First-principles data

HSE06 run on Li2SnSiS4 [I-42m] finished: theoretical least direct gap = 2.57 eV
HSE06 run on tetragonal spinel manganese(II,III) oxide finished: theoretical least direct gap = 2.81 eV
HSE06 run on Mg2CdZn2S5 [Cm] finished: theoretical least direct gap = 3.60 eV, theoretical band gap with spin-orbit coupling = 3.58 eV
HSE06 run on YAlSe3 [Pm] finished: theoretical least direct gap = 2.56 eV, theoretical band gap with spin-orbit coupling = 2.42 eV
HSE06 run on Ca2CoGe2O7 [P-42_1m] finished: theoretical least direct gap = 3.45 eV, density = 3.97 g/cm³, energy above competing phases = 41 meV/atom
HSE06 run on GaSnSbO6 [P42nm] finished: theoretical least direct gap = 3.03 eV, theoretical band gap with spin-orbit coupling = 3.04 eV
HSE06 run on Zn3(AsO4)2 [P21/c] finished: theoretical least direct gap = 4.57 eV, theoretical band gap with spin-orbit coupling = 4.40 eV
r²SCAN+D4 run on HgGa2Se3 [P2_1/m] finished: theoretical least direct gap = 1.34 eV
r²SCANh run on MgHgCd2Te4 [I-42m] finished: theoretical least direct gap = 1.67 eV, density = 5.72 g/cm³, energy above competing phases = 6 meV/atom
HSE06+D3 run on BaAg2MnV2O8 [P-3] finished: theoretical least direct gap = 3.56 eV, density = 5.58 g/cm³, energy above competing phases = 18 meV/atom
HSE06 run on CdSb2S4 [C2/m] finished: theoretical least direct gap = 2.10 eV
HSE06+D3 run on Ag2MgSiS4 [I-42m] finished: theoretical least direct gap = 2.85 eV, density = 3.94 g/cm³, energy above competing phases = 42 meV/atom
HSE06 run on beta-NaFeO2-type magnesium tin nitride finished: theoretical least direct gap = 2.32 eV, theoretical band gap with spin-orbit coupling = 2.32 eV, density = 5.13 g/cm³, energy above competing phases = -35 meV/atom; vs lab value: MgSnN2 (alloy, Fm-3m): band gap 2.3 eV
HSE06 run on Sc2MoO6 [P321] finished: theoretical least direct gap = 3.79 eV, theoretical band gap with spin-orbit coupling = 3.67 eV
HSE06 run on BaSm5Al3Si9ON20 [P1] (remark: 4f levels left out) finished: theoretical least direct gap = 4.40 eV, theoretical band gap with spin-orbit coupling = 4.00 eV
HSE06+D3 run on InAl2N3 [Cmc2_1] finished: theoretical least direct gap = 3.71 eV, theoretical band gap with spin-orbit coupling = 3.71 eV, density = 5.06 g/cm³, energy above competing phases = 7 meV/atom